DFT results

La2RhSi3 in #191, neutral Si_Rh, 24-atom simulation cell; PBEsol; density of states within about 0.4 eV of the Fermi level: 0.447 states/eV per atom
PbCd3Se3S in #8; r2SCAN; formation energy: -0.68 eV per atom
Ag2Ga2SSe3 in #1; r2SCAN; lattice constant a: 6.961 Å; lattice constant b: 7.204 Å; lattice constant c: 8.076 Å; density: 5.433 g/cm³; mean distance to the nearest neighbour: 2.390 Å; mean distance from S to its 4 nearest neighbours: 2.446 Å
RhPt5Pd4 in P4/mmm, (110) surface, 3.9 Å film; HSE06; work function: 5.47 eV
Ni4Si (110) in #87, slab thickness = 3.8 Å; mBEEF; work function: 4.72 eV
Y2CoAg in #123, Ni_Co, 1 out of 8; PBEsol+DMFT; largest lasting moment of a d shell in the paramagnet: 0.495 μB; largest instantaneous moment of a d shell: 1.494 μB
K2CdSnS4 in #5, neutral K_i, 32-atom simulation cell; r2SCAN; net spin moment of the cell: 1 μB; largest spin moment on one atom: 0.204 μB
CaCuAl in #139; MACE-MPA-0 (machine-learned potential); bulk modulus: 48 GPa
PdNiCuGa in I-4m2, Sn substituting for Ga, 1 in 8; r2SCAN; density of states within about 0.4 eV of the Fermi level: 0.334 states/eV per atom
Ta2VO6 in P42/mnm, Co substituting for V, 1 in 4; r2SCAN (remark: not the ground state); net spin moment of the cell: 11.9 μB
Y2Cu2Ga (100) in #15, slab thickness = 9.1 Å; r2SCAN; mean distance to the nearest neighbour: 2.605 Å; distance between the film's outermost nuclei: 7.156 Å; shortest distance between two atoms: 2.496 Å
Ti2Al5 in #139, neutral Al_Ti, 35-atom simulation cell; PBEsol+DMFT; largest lasting moment of a d shell in the paramagnet: 0.236 μB; largest instantaneous moment of a d shell: 1.666 μB
PdAu3Ag5Sn3 in #156, Pt_Pd, 1 out of 4; PBEsol; density of states within about 0.4 eV of the Fermi level: 0.339 states/eV per atom
TaWS2Se2 in #8, isolated sheet, layer number N = 1; r2SCAN+D3(BJ); computed band gap: 0.00 eV
Y4ZnAl in P4/mmm; r2SCAN; density of states within about 0.2 eV of the Fermi level: 1.015 states/eV per atom
gamma′-trinickel aluminide, Nb_Ni, 1 out of 24; r2SCAN (remark: doubtful); net spin moment of the cell: 2.887 μB
CaIrO3-type magnesium metagermanate; DD-r2SCANH; computed widest gap near the Fermi level: 5.989 eV; computed gap between filled and empty levels: 5.989 eV; vs experiment: MgGeO3 (Pbca): optical gap = 5.68 eV (polycrystal, 295 K, diffuse reflectance)
AlB2-type vanadium diboride (10-11) in #191, slab thickness = 15.6 Å; LDA (remark: doubtful: it includes the strain energy of another functional's geometry); surface energy: 2.66 J/m²
Z-phase TaCrN (100), slab thickness = 4.5 Å; r2SCAN (remark: doubtful); density of states within about 0.2 eV of the Fermi level: 0.507 states/eV per atom; spin polarisation near the Fermi level: 36.70 %; largest spin moment on one atom: 2.758 μB
ordered W0.5Mo0.5Ru3 in #164; r2SCAN; density of states within about 0.4 eV of the Fermi level: 0.954 states/eV per atom
L12 TaCo3 in Pm-3m, W substituting for Ta, 12.5% W; LDA; density of states within about 0.4 eV of the Fermi level: 1.069 states/eV per atom
Nb6IrAu in #200; PET-OMat-S (machine-learned potential); formation energy: -0.26 eV per atom
In3PSb2 in Cm, (010) surface, 6.7 Å film; r2SCAN; mean distance to the nearest neighbour: 2.663 Å; distance between the film's outermost nuclei: 5.304 Å; shortest distance between two atoms: 2.537 Å
Na5MoNO4 in Cmcm, C substituting for N, 1 in 4; HSE06; lattice constant a: 9.818 Å; lattice constant b: 5.815 Å; lattice constant c: 10.66 Å; mean distance from the doped site to its nearest neighbour: 1.848 Å; change in volume per atom: 0.702 %